Simulation summary

* wurtzite InP (P63mc): DFT-PBEsol calculated smallest direct gap 0.627 eV; vs experiment: InP (P63mc): band gap 1.42 eV (nanostructure, 300 K, photoluminescence)
* TaMnCoAl (F-43m, #216): evGW0@r2SCAN calculated smallest direct gap 0.391 eV
* CsYZnSe3 (Cmcm, #63), on the lattice of CsYCdSe3: hybrid DFT (HSE06) calculated smallest direct gap 3.156 eV; vs experiment: unstrained CsYZnSe3 (orthorhombic, Cmcm): optical gap 2.41 eV ((010) face)
* CaS2 (I4/mcm), on the lattice of SrS2: DD-r2SCANH calculated smallest direct gap 3.613 eV